In the lab, Cl2Hg3S2 (I213) shows a band gap of 2.56 eV (indirect).
Task: estimate the r2SCAN meta-GGA result for corderoite (Cl2Hg3S2).
Answer: calculated energy band gap 2.44 eV

Task: estimate the r²SCAN+rVV10 result for LaNiSb (P63/mmc).
Answer: calculated energy band gap 0.00 eV

Q: What does HSE06 hybrid DFT give for Co3AlO6 (R3)?
A: The calculated energy band gap is 3.84 eV.

Q: What does evGW0 give for vacancy-ordered double perovskite potassium hexachlorotitanate?
A: The calculated energy band gap is 5.35 eV.

Task: estimate the r2SCAN meta-GGA result for Al13Hf2Mg2Sc3 (P4/mmm, tetragonal).
Answer: calculated energy band gap 0.00 eV

Q: What does r²SCAN+rVV10 give for AlY (Pm-3m, cubic)?
A: The calculated energy band gap is 0.00 eV.

Task: estimate the an optimally tuned hybrid with spin-orbit coupling result for sodium yttrium oxide (R-3m, rhombohedral).
Answer: calculated energy band gap 7.10 eV

Q: What does r²SCAN+rVV10 give for ThOI2 (C2/m)?
A: The calculated energy band gap is 2.63 eV.

Task: estimate the HSE06 hybrid DFT result for gallium antimonate (I41md, tetragonal).
Answer: calculated energy band gap 2.84 eV

Q: What does r2SCAN meta-GGA give for C15b CaMgNi4?
A: The calculated energy band gap is 0.00 eV.

Task: estimate the HSE06 hybrid DFT result for La2S5Zr (Pnma, orthorhombic).
Answer: calculated energy band gap 1.87 eV

Task: estimate the r²SCAN+D4 result for Zn3SbI3 (R3m).
Answer: calculated energy band gap 1.70 eV

Task: estimate the DD-r²SCANH with spin-orbit coupling result for Ca3O4Sr (C2/m, monoclinic).
Answer: calculated energy band gap 6.50 eV

Q: What does DFT (PBE) give for platinum monoboride (P-3m1, trigonal)?
A: The calculated energy band gap is 0.00 eV.

Task: estimate the r2SCAN meta-GGA result for α-Mg2P2O7 (P21/c).
Answer: calculated energy band gap 6.12 eV

Q: What does r2SCAN meta-GGA give for O6SbSrTa (P312, trigonal)?
A: The calculated energy band gap is 3.64 eV.

Q: What does HSE06 hybrid DFT give for F4NaTl (I41/amd, tetragonal)?
A: The calculated energy band gap is 4.04 eV.

Task: estimate the DD-r²SCANH with spin-orbit coupling result for cesium hexafluoronickelate(IV) (Fm-3m, cubic).
Answer: calculated energy band gap 7.83 eV

Q: What does HSE06 hybrid DFT give for Li2O2Sr (Pnma, orthorhombic)?
A: The calculated energy band gap is 5.75 eV.

Task: estimate the r2SCAN meta-GGA result for B2NaO5Sc (P21/c, monoclinic).
Answer: calculated energy band gap 5.62 eV

Q: What does HSE06 hybrid DFT give for Cl4F2SnTl2 (C2/m, monoclinic)?
A: The calculated energy band gap is 3.98 eV.

When BaTa2O6 (orthorhombic) is measured, the band gap is 4.1 eV.
Task: estimate the HSE06 hybrid DFT result for barium metatantalate (Amm2, orthorhombic).
Answer: calculated energy band gap 3.84 eV

In the lab, Na2MoO4 (Fd-3m) shows an optical gap of 4.57 eV (absorption edge from [F(R)hv]^2 plot, UV-Vis diffuse reflectance).
Task: estimate the r2SCAN meta-GGA result for sodium molybdate (Cmcm, orthorhombic).
Answer: calculated energy band gap 4.80 eV

Q: What does r2SCAN meta-GGA give for Hf2N2Te (P-3m1)?
A: The calculated energy band gap is 0.00 eV.

Task: estimate the r2SCAN meta-GGA result for AsCuGeZr (P4/nmm, tetragonal).
Answer: calculated energy band gap 0.00 eV

Experiment gives NbO2F (alloy, Pm-3m) a band gap of 3.2 eV.
Task: estimate the HSE06 hybrid DFT result for niobium dioxyfluoride (P4/mmm, tetragonal).
Answer: calculated energy band gap 2.38 eV

Q: What does r2SCAN meta-GGA give for Bi4Ho2Ni (P-4m2, tetragonal) (remark: 4f levels left out)?
A: The calculated energy band gap is 0.00 eV.

Q: What does DD-r²SCANH with spin-orbit coupling give for CuKTe (P63/mmc, hexagonal)?
A: The calculated energy band gap is 1.92 eV.

Q: What does r²SCAN+rVV10 give for LuO4SrTl (Pnma, orthorhombic)?
A: The calculated energy band gap is 2.03 eV.

Q: What does HSE06 hybrid DFT give for H6OsZn2 (Fm-3m, cubic)?
A: The calculated energy band gap is 3.21 eV.

Q: What does DD-RSH-CAM give for CaMg2Cl6 (R-3)?
A: The calculated energy band gap is 8.87 eV.

Measurements on Cs2NaBiCl6 (Fm-3m) find an optical gap of 3.1 eV (powder, diffuse reflectance).
Q: What does vdW-DF3-opt2 give for double perovskite cesium sodium bismuth chloride?
A: The calculated energy band gap is 3.69 eV.